Calculated properties

* Al4AsSb3 (Cm), at 0.5 GPa: r²SCAN lattice constant a 14.16 Å, lattice constant b 4.274 Å, lattice constant c 7.397 Å, density 4.130 g/cm³, mean distance to the nearest neighbour 2.565 Å, mean distance from the Al site to its 4 nearest neighbours 2.618 Å
* Ge2Au2Te5 (P-3m1, No. 164): rVV10 formation energy -0.04 eV/atom
* PbSi3C (C2/m), at 2 GPa: rev-vdW-DF2 volume 17.9 Å³/atom
* HfAlC2 (R-3m, No. 166): PBE volume 11.4 Å³/atom
* WC-type MoN, ε_biax = +1.5% in the (0001) plane: PBEsol volume 10.1 Å³/atom [measured: unstrained MoN (P63mc): volume 10.01 Å³/atom (diffraction)]
* beta-Si3N4 (P63/m, No. 176), uniaxial strain ∥ [1-100]: -2%: PBE volume 10.5 Å³/atom [measured: unstrained Si3N4 (P63/m): volume 10.39 Å³/atom (200 K, diffraction)]
* Ba2FeMoSe6 (I4/m, No. 87): HSE06 (remark: doubtful) largest spin moment on one atom 3.405 μB
* In2Ga2P3As (Pmm2, No. 25), uniaxial strain ∥ [100]: +2%: HSE06@PBE calculated band gap 1.35 eV
* YAl3N4 (Pm-3m, No. 221): r²SCAN calculated smallest direct gap 2.157 eV
* RbAgF3 (Pm-3m, No. 221), initial symmetry I4/mcm: r²SCAN density of states within about 0.4 eV of the Fermi level 0.279 states/eV per atom, shear modulus (Hill average) 20.80 GPa, Young's modulus (Hill average) 56.69 GPa, elastic constant C11 107.0 GPa, elastic constant C12 49.83 GPa, elastic constant C44 16.76 GPa
* RuCoSi4 (P4/mmm, No. 123): PET-OMat-S (machine-learned potential) volume 14.1 Å³/atom
* Pb2PdHgO4 (P4/mmm, No. 123): PBE (remark: doubtful) density of states within about 0.2 eV of the Fermi level 0.203 states/eV per atom
* InGaSe2, 2D slab, at the lattice parameters of InGaS2: PBEsol calculated band gap 1.63 eV
* CdSiN2 (P-6m2), on the lattice of ZnSiN2: PBE+D3(BJ) density of states within about 0.2 eV of the Fermi level 0.348 states/eV per atom, mean Fermi velocity 5.510 10⁵ m/s
* ZrWMnOs (I-4m2, No. 119): LDA magnetic moment 0.00 μB/atom
* BaTe3 (P-421m): vdW-DF2 formation energy -0.97 eV/atom